Experiment gives BaBiO2Cl (Cmcm) a band gap of 3.71 eV (powder, UV-vis diffuse reflectance). According to r2SCAN, orthorhombic BaBiO2Cl (Cmcm) has a theoretical band gap of 3.70 eV.

At the r2SCAN+U level, Sr3Sn2MoO9 (C2/m) shows a theoretical band gap of 1.54 eV.